DFT results

Compound; Space group; Case; Theory; Calculated band gap [eV]; measured
AuCuHgI₄; P222; -; PBE; 0.41; -
TaAsBr; R3m; sheet, 1 layer; r2SCAN; 0.00; -
(1 1 0) CaC₂-I surface; -; t_film = 16.2 Å; PBEsol+D3; 1.31; -
ScGaO₃; R32; -; r²SCAN0; 6.91; -
(1 1 0) CsCl-type ScRu surface; -; t_film = 11.3 Å; PBEsol; 0.00; -
(11-20) ordered InAs₀.₅P₀.₅ surface; P3m1; t_film = 8.4 Å; PBE0@PBE; 2.47; -
Sn₂SbBr; P-6m2; -; HSE06; 0.00; -
GaS; R-3m; 2D slab, number of layers: 1; r²SCAN+D3(BJ); 3.01; GaS (3-layer polytype, R-3m): band gap 2.55 eV (film, room-temperature photoluminescence)
(11-20) O3-LiCoO₂ surface; -; t_film = 8.4 Å; optB86b-vdW; 0.00; -
(1 1 0) MgO surface; -; t_film = 8.8 Å; HSE06@PBE; 3.75; bulk MgO (rock-salt, Fm-3m): band gap 8.0 eV (approximate value)
(10-10) HfZr₂CN₂ surface; P-3m1; t_film = 5.6 Å; r2SCAN; 0.00; -
FeWCoNi; Cmme; -; LDA; 0.00; -
(11-20) KCaCO₃F surface; P-6m2; t_film = 10.3 Å; HSE06; 5.54; -
(11-20) LiCuS surface; P6₃/mmc; t_film = 3.9 Å; PBE; 2.37; LiCuS (phase not stated): optical gap 2.5 eV (assuming forbidden direct transition, sputtered film, optical transmission and reflection)
AlGa₃P₂As₂; Pm; -; HSE06@PBE; 1.94; -
Mg₂Ir₅NiB₂; P4/mbm; -; PBEsol; 0.00; -
TiNb₂CN₂; I4mm; -; rev-vdW-DF2; 0.00; -
(0 0 1) rocksalt LaSe surface; Fm-3m; t_film = 9.2 Å; PBE+D4; 0.00; bulk LaSe (NaCl type, Fm-3m): band gap 0 eV (a metal, no gap)
Mg₅ZnS₆; P31m; -; GLLB-SC; 5.78; -
LaTaO4; I-4m2; -; PBE; 2.25; -
(11-20) BiSb surface; R3m; t_film = 6.7 Å; HSE06@PBE; 0.49; -
Rb2NiTe2; Immm; (010) surface, 12.3 Å film; PBE; 0.00; -
HfSi; -; (100) slab, ~14 Å thick; r2SCAN; 0.00; -
Ga₃AlAs₂PSb; Pm; -; HSE06@PBE; 1.07; -